SevenNet-0 (machine-learned potential) predicts that cubic barium strontium ruthenium oxide (BaSrRu₂O₆) (Fm3̄m) (remark: without LO-TO splitting) has a highest zone-center phonon of 572 cm⁻¹.

PBEsol gives tetragonal Ta-Rh compound Ta₂Rh (I4/mcm) (remark: without LO-TO splitting) a highest zone-center phonon of 335 cm⁻¹.

GFN1-xTB (tight binding) predicts that monoclinic indium gallium nitride (In₃GaN₄) (Pm) (shear strain of +2.4% between the [010] and [100] directions) (remark: without LO-TO splitting) has a highest zone-center phonon of 446 cm⁻¹.

MACE-MPA-0 (machine-learned potential) predicts that rhombohedral sodium tantalum niobium oxide (Na₂TaNbO₆) (R3) (remark: without LO-TO splitting) has a highest zone-center phonon of 906 cm⁻¹.

PET-MAD-S 1.6 (machine-learned potential) predicts that B2 NbRu (Pm-3m) (remark: without LO-TO splitting) has a highest zone-center phonon of 177 cm⁻¹.

CHGNet 0.3.0+D3(BJ) (machine-learned potential) gives HfO2 (P42/nmc) (+2% biaxial strain in the (110) plane, other dimensions held) (remark: without LO-TO splitting) a highest zone-center phonon of 623 cm⁻¹. In the lab, unstrained HfO2 (monoclinic, P21/c) shows a highest zone-centre phonon of 774 cm⁻¹ (highest Raman-active mode, Raman spectroscopy).

PBEsol predicts that ferroelectric NbLiO₃ (uniaxial strain ∥ [0001]: -1.6%) (remark: without LO-TO splitting) has a highest zone-center phonon of 881 cm⁻¹. In experiments on unstrained NbLiO3 (R-3), the highest zone-centre phonon is 738 cm⁻¹ (powder, Raman scattering).

PBE gives wurtzite CdO (biaxial ε_∥ = +1%, (112̄0) plane) (remark: without LO-TO splitting) a highest zone-center phonon of 429 cm⁻¹. Measurements on unstrained CdO (rocksalt, Fm-3m) find a highest zone-centre phonon of 262 cm⁻¹ (infrared measurements).

MACE-MPA-0 (machine-learned potential) predicts that tetragonal thallium gallium telluride (TlGaTe₂) (I4/mcm) (uniaxial strain ∥ [001]: -1.5%) (remark: without LO-TO splitting) has a highest zone-center phonon of 206 cm⁻¹.

PBEsol gives TiO2 (Pbcn) (on the lattice of SnO2) (remark: without LO-TO splitting) a highest zone-center phonon of 700 cm⁻¹. In the lab, unstrained TiO2 (rutile, P42/mnm) shows a highest zone-centre phonon of 826 cm⁻¹ (B2g, highest Raman-active mode).

SevenNet-l3i5 (machine-learned potential) predicts that hexagonal Al-Cu compound AlCu (P6̄m2) (biaxial ε_∥ = +1.6%, (0001) plane) (remark: without LO-TO splitting) has a highest zone-center phonon of 300 cm⁻¹.

PET-OMat-S (machine-learned potential) predicts that monoclinic scandium indium aluminum nitride (Sc₂InAlN₄) (C2/m) (remark: without LO-TO splitting) has a highest zone-center phonon of 632 cm⁻¹.

PBEsol predicts that a 2D slab of hafnium telluride (HfTe₃) (remark: without LO-TO splitting) has a highest zone-center phonon of 196 cm⁻¹.

PBEsol gives tetragonal scandium indium nitride (ScInN₂) (P4/mmm) (remark: without LO-TO splitting) a highest zone-center phonon of 507 cm⁻¹.

PBE predicts that cubic rubidium tantalum niobium oxide (Rb₂TaNbO₆) (Fm3̄m) (remark: without LO-TO splitting) has a highest zone-center phonon of 816 cm⁻¹.

SevenNet-0 (machine-learned potential) gives tetragonal lead titanium hafnium oxide (PbTi₂HfO₆) (P4/mmm) (remark: without LO-TO splitting) a highest zone-center phonon of 761 cm⁻¹.

PBE predicts that B2 ZnAg (remark: without LO-TO splitting) has a highest zone-center phonon of 145 cm⁻¹.

PBE predicts that cubic GeTiO₃ (Pm3̄m) (remark: without LO-TO splitting) has a highest zone-center phonon of 546 cm⁻¹.

r²SCAN gives 2H-SiC (P63mc) (+1.5% biaxial strain in the (0001) plane, other dimensions held) (remark: without LO-TO splitting) a highest zone-center phonon of 830 cm⁻¹. In the lab, unstrained SiC (3-layer polytype, F-43m) shows a highest zone-centre phonon of 795 cm⁻¹ (Raman).

PBEsol predicts that orthorhombic Al₄P₂AsSb (Pmm2) (ε = +2% along [010], all other strain components zero) (remark: without LO-TO splitting) has a highest zone-center phonon of 391 cm⁻¹.

PET-OMat-S (machine-learned potential) gives monoclinic titanium tungsten oxide (TiWO₅) (Pm) (remark: without LO-TO splitting) a highest zone-center phonon of 808 cm⁻¹.

PBE gives tetragonal indium gallium phosphide (In₃GaP₄) (P4̄m2) (biaxial ε_∥ = +1.6%, (001) plane) (remark: without LO-TO splitting) a highest zone-center phonon of 323 cm⁻¹.

PET-MAD-S 1.6+D3(BJ) (machine-learned potential) predicts that trigonal Mg₂STe (P3m1) (remark: without LO-TO splitting) has a highest zone-center phonon of 354 cm⁻¹.

rVV10 gives hexagonal B₃N₂Sb (P6₃/mmc) (remark: without LO-TO splitting) a highest zone-center phonon of 1208 cm⁻¹.